Calculated properties

Calculations on Ti2NiCN2 (space group #156) with DFT-PBEsol yield a volume of 9.8 Å³/atom. Calculations on the mercury lead selenide HgPbSe2 (space group #123) with vdW-DF2 yield a wavenumber of the lowest-lying optical phonon at the Brillouin zone centre (negative if imaginary) of 16.46 cm^-1. With DFT-PBEsol, we obtain for scheelite-type AgTcO4 (+1% strain applied along the [001] axis) a computed minimum vertical band gap of 1.639 eV. Experiment gives InAs (F-43m) a volume of 27.79 Å³/atom (diffraction). With DFT-PBEsol, we obtain for WZ InAs a volume of 28.3 Å³/atom.